Computed values

Task: estimate the r²SCAN+rVV10 result for NaAgPdBr6 (R3).
Answer: formation energy from the elements -0.67 eV/atom

Q: What does HSE give for orthorhombic GaAgI4 (Pmn2_1, #31)?
A: The calculated bandgap is 3.19 eV.

Task: estimate the r²SCAN result for orthorhombic PdMg2Sr4Ge3 (Immm, #71).
Answer: ρ 4.39 g/cm^3, energy relative to competing phases 170 meV/atom, crystal binding energy relative to isolated atoms 3.14 eV/atom and DOS(E_F) 0.76 per eV per atom

Task: estimate the r²SCAN result for trigonal IrMnMgO6 (P312, #149).
Answer: average volume per atom 10.5 Å^3/atom

Task: estimate the r²SCAN+U result for triclinic Fe3Na5O8 (P1, #1).
Answer: calculated E_g (direct) 1.12 eV

Q: What does r²SCAN give for rhombohedral Cr5Li4O10 (R-3m, #166)?
A: The average volume per atom is 9.1 Å^3/atom.

Task: estimate the GGA-PBE result for hexagonal CrB2 (P6_3/mmc, #194).
Answer: ρ 5.20 g/cm^3, crystal binding energy relative to isolated atoms 5.96 eV/atom and DOS(E_F) 0.39 per eV per atom
In the lab, CrB2 (AlB2 type, P6/mmm) shows a density of 5.16 g/cm³ (X-ray).

Task: estimate the r²SCAN+U result for CuNi2O3 (C2).
Answer: max. atomic moment 1.66 μB and J_s 0.00 T

Task: estimate the GGA-PBE result for orthorhombic GaLi2 (Cmcm, #63).
Answer: average volume per atom 15.5 Å^3/atom
As measured, it has a volume of 15.83 Å³/atom (diffraction).

Task: estimate the r²SCAN result for YbPdAl2 (Cmcm).
Answer: average volume per atom 19.0 Å^3/atom

Task: estimate the GGA-PBEsol result for orthorhombic CaLiC2N (Cmc2_1, #36).
Answer: ρ 2.42 g/cm^3

Task: estimate the r²SCAN result for monoclinic BeCN2 (Pc, #7) (treated as non-magnetic).
Answer: calculated bandgap 2.38 eV